Calculated properties

Q: What does r²SCAN+D3 give for AlCV2 MAX phase (space group P63/mmc)?
A: The rigidity modulus μ of the isotropic aggregate is 144 GPa, the aggregate Young's modulus is 345 GPa, the isotropic Poisson ratio ν is 0.203, the elastic stiffness coefficient c11 is 366 GPa, the elastic stiffness coefficient c12 is 94.5 GPa and the elastic stiffness coefficient c13 is 116 GPa.
Measurements on it find a shear modulus of 116 GPa, a Young's modulus of 235 GPa and a Poisson's ratio of 0.2 (211 MAX phase).

Task: estimate the r²SCAN+D4 result for tetragonal BaO2 (space group I4/mmm).
Answer: formation energy -2.13 eV per atom
Experimentally, it has a formation enthalpy of -636.4 kJ/mol, or -2.199 eV/atom (298 K).

Task: estimate the DFT (PBE) result for CdI2-type I2Mg.
Answer: volume 40.1 Å³/atom
As measured, it has a volume of 34.18 Å³/atom (150 K, diffraction).

Q: What does r2SCAN meta-GGA give for Na2Te (space group Fm-3m)?
A: The volume is 32.0 Å³/atom.
Experimentally, it has a volume of 32.60 Å³/atom (diffraction).

Q: What does r²SCAN+D3 give for szomolnokite (FeSO4·H2O) (space group C2/c) (remark: D3 may have made this false)?
A: The cell length a is 6.990 Å, the lattice parameter b is 7.561 Å, the lattice constant c is 7.546 Å and the unit-cell angle β is 116.31 degrees.
Measurements on it find a = 7.04, b = 7.576, c = 7.745 Å (single crystal, 113 K, single-crystal XRD, on the paper's own axes).

Q: What does DFT (PBEsol) give for Pb4Ga4GeS12 (space group P-421c)?
A: The calculated Eg (direct) is 2.24 eV.
Experimentally, it has a band gap of 2.35 eV (tetragonal, approximate).

Q: What does r2SCAN meta-GGA give for Ag3CuS2 (space group I41/amd)?
A: The cell length a is 8.579 Å and the lattice constant c is 11.990 Å.
In experiments on Ag3CuS2 (I41/amd), a = 8.637, c = 11.769 Å (powder XRD).

Q: What does vdW-DF3-opt2 give for L12 Rh3Zr (space group Pm-3m)?
A: The formation energy is -0.71 eV per atom.